Zr6AgIn (space group Fm-3m, no. 225)
functional: r²SCAN
cell volume per atom: 21.8 Å^3/atom

Ti3O5 (space group Cmcm)
functional: r²SCAN
cell volume per atom: 11.5 Å^3/atom
experimental value: volume = 10.77 Å³/atom (diffraction)

ScRu2B3 (space group Cmcm, no. 63)
functional: r²SCAN
cell volume per atom: 10.5 Å^3/atom

Ti6AlSi (space group P-6m2, no. 187)
functional: r²SCAN
cell volume per atom: 16.0 Å^3/atom

LaRu2Ge2 (space group I4/mmm)
functional: r2SCAN+rVV10
cell volume per atom: 18.6 Å^3/atom

Zr2Al4C5 (space group R-3m, no. 166)
functional: r²SCAN
cell volume per atom: 12.0 Å^3/atom
experimental value: Zr2Al4C5 (R3m): volume = 11.86 Å³/atom (diffraction)

Ni2TaAl (space group Fm-3m, no. 225)
functional: r²SCAN
cell volume per atom: 13.1 Å^3/atom

YHf3N4 (space group P63/mmc, no. 194)
functional: r²SCAN
cell volume per atom: 12.2 Å^3/atom

Pt3Te2 (space group R32, no. 155)
functional: r2SCAN+rVV10
cell volume per atom: 20.9 Å^3/atom

RuSb (space group Pnma, no. 62)
functional: r²SCAN
cell volume per atom: 18.5 Å^3/atom
experimental value: volume = 18.15 Å³/atom (diffraction)

Y4BiTe7 (space group P-4m2, no. 115)
functional: r2SCAN+rVV10
cell volume per atom: 29.0 Å^3/atom

KAsO3 (space group P212121)
functional: r²SCAN
cell volume per atom: 17.6 Å^3/atom
experimental value: KAsO3 (P21/c): volume = 17.39 Å³/atom (300 K, diffraction)

Mn6RhPt (space group P4/mmm)
functional: r²SCAN
cell volume per atom: 14.2 Å^3/atom

CeMo2Si2C (space group P4/mmm, no. 123)
functional: r²SCAN
cell volume per atom: 15.9 Å^3/atom

NiHfF6 (space group R-3)
functional: r2SCAN+U
cell volume per atom: 14.2 Å^3/atom

Sc2Nb3Si3 (space group Cmcm, no. 63)
functional: r²SCAN
cell volume per atom: 17.3 Å^3/atom

chalcopyrite LiInSe2 (space group I-42d)
functional: r2SCAN+rVV10
cell volume per atom: 25.8 Å^3/atom

LiBiSnTe3 (space group P3m1, no. 156)
functional: r2SCAN+rVV10
cell volume per atom: 30.3 Å^3/atom

HfTi2C3 (space group P-3m1, no. 164), no spin
functional: r²SCAN
cell volume per atom: 10.9 Å^3/atom

Bi2Te3 (space group C2/m, no. 12)
functional: r2SCAN+rVV10
cell volume per atom: 34.7 Å^3/atom
experimental value: Bi2Te3 (R-3m): volume = 33.95 Å³/atom (diffraction)

Ca3Pd4Ge4 (space group Immm, no. 71)
functional: r²SCAN
cell volume per atom: 19.0 Å^3/atom

Sc5SnTe5 (space group C2/m, no. 12)
functional: r2SCAN+rVV10
cell volume per atom: 27.2 Å^3/atom

CaFe3Al9 (space group C2/m, no. 12)
functional: r²SCAN
cell volume per atom: 15.2 Å^3/atom

AgMg2GaS4 (space group I-42m, no. 121)
functional: r²SCAN
cell volume per atom: 22.1 Å^3/atom